According to PET-OMat-S+D3(BJ) (machine-learned potential), Sc2In2AlN5 (space group R3m, #160) (+1.6% isotropic strain within the (0001) plane) has a total energy per atom referenced to zero strain of 8.068 meV/atom and a ⟨σ_∥⟩ (tension positive) of 6.903 GPa.

At the SevenNet-l3i5 (machine-learned potential) level, Na2GeO3 (space group Cmc21, #36) (+0.75% isotropic strain within the (001) plane) shows a cell volume per atom of 14.5 Å³/atom. As measured, unstrained Na2GeO3 (Cmc21) has a volume of 13.78 Å³/atom (diffraction).

At the LDA level, In2PSb (space group P3m1) (+1% uniaxial strain along [0001]) (remark: without LO-TO splitting) shows a highest Γ-point phonon frequency of 298 1/cm.

At the PBE level, TiNi2Al (space group Fm-3m) shows a min. optical phonon freq. at Γ (imag. as negative) of 112.9 1/cm.

At the PBE level, Sr2TiSnO6 (space group I4/m, #87) (+3% [001] uniaxial strain) shows a cell volume per atom of 13.1 Å³/atom.

At the PBE level, a free-standing 2D crystal of Bi3SbS3Te3 (-2% in-plane biaxial strain) (remark: doubtful) shows a conduction band minimum below the vacuum level of 4.59 eV.

At the PBE+D3(BJ) level, Ti3V2S2Se8 (space group P3m1, #156) (keeping the Zr3V2S2Se8 lattice) shows a magnetic moment of 0.14 Bohr magnetons per atom.

According to SevenNet-0 (machine-learned potential), Sc3C2Cl (space group P-3m1) has a VRH shear modulus G of 65.58 GPa, a Hill-averaged Young's modulus of 165.5 GPa, an elastic stiffness constant C11 of 236.6 GPa, an elastic stiffness constant C12 of 83.76 GPa, an elastic stiffness constant C13 of 55.55 GPa and an elastic stiffness constant C33 of 190.8 GPa.

According to SevenNet-l3i5 (machine-learned potential), Sc2CF2 (space group P-3m1, #164) has a cell volume per atom of 13.6 Å³/atom.

At the PBE level, VMoSTe3 (space group P3m1, #156) (remark: doubtful) shows a mean density of states in a window of roughly ±0.2 eV centred on E_F of 0.149 states/eV per atom and a spin polarisation in the vicinity of the Fermi level of -36.11 %.

According to MEAM (force field), MnFe2Ni9 (space group P-3m1, #164) (+0.75% [1-100] uniaxial strain) has a total energy per atom referenced to zero strain of 0.433 meV/atom and a uniaxial stress (+ tensile, − compressive) of 1.637 GPa.

At the LAK level, Nb2CN (space group P4/mmm) shows a cell volume per atom of 11.5 Å³/atom.